According to PET-MAD-S 1.6 (machine-learned potential), ScCu₂ (space group No. 139) (+1.6% (001) biaxial strain) (remark: without LO-TO splitting) has a highest zone-center phonon of 256 cm⁻¹.

According to PBEsol+SOC, ZrO2 (space group P42/nmc) has a theoretical smallest direct gap of 4.075 eV. Experimentally, ZrO2 (tetragonal, P42/nmc) has a smallest direct gap of 5.87 eV (film, nanostructure, 5 nm layers in Al2O3 nanolaminate, Al2O3 absorption subtracted, optical transmission and reflection).

At the GGA-PBEsol level, M'-yttrium tantalate (+2.4% (001) biaxial strain) shows a volume of 12.5 Å³ per atom. Measurements on unstrained YTaO4 (P2/c) find a volume of 12.25 Å³/atom (diffraction).

At the LDA level, Sn₂PtS₄Se₂ (space group No. 164) (remark: doubtful: the gap is so narrow that the bands may be inverted) shows an electron effective mass of 0.32 electron masses.

According to LDA, C15 HfCo2 (space group Fd-3m) has a largest spin moment on one atom of 0.000 μB.

According to GGA-PBE, kesterite Ag₂ZnSiSe₄ (+2% [100] uniaxial strain, lateral dimensions fixed) has a mean distance to the nearest neighbour of 2.443 Å, a shortest distance from Ag to its first shell of neighbours of 2.671 Å and a longest distance from Ag to its first shell of neighbours of 2.724 Å.

At the GGA-PBEsol level, V₄AlN₃ (space group No. 194) shows a density of states within about 0.4 eV of the Fermi level of 0.723 states/eV per atom.

According to PET-OMat-S (machine-learned potential), InGa₂N₃ (space group No. 156) (+2.25% [112̄0]/[0001] shear strain) has an energy relative to the unstrained cell of 1.389 meV/atom and a shear stress of 1.496 GPa.

At the GGA-PBEsol level, TiNbCrN3 (space group P3m1) (on the lattice of TiNbMoN3) shows a density of states within about 0.2 eV of the Fermi level of 0.404 states/eV per atom, a spin polarisation near the Fermi level of -6.23 % and a largest spin moment on one atom of 2.417 μB.

At the WC level, α-gallium nitride shows a theoretical band gap of 1.64 eV. Measurements on it find a band gap of 3.5 eV (wurtzite).

According to HSE06@PBE, SrCdBiF (space group No. 129) (lattice parameters set to SrCdSbF values) has a theoretical smallest direct gap of 1.289 eV.

At the PET-OMat-S+D3(BJ) (machine-learned potential) level, W₂Mo₂S₇Se (space group No. 8) shows a shear modulus (Hill average) of 37.07 GPa, a Young's modulus (Hill average) of 91.67 GPa and a Poisson's ratio (Hill average) of 0.237.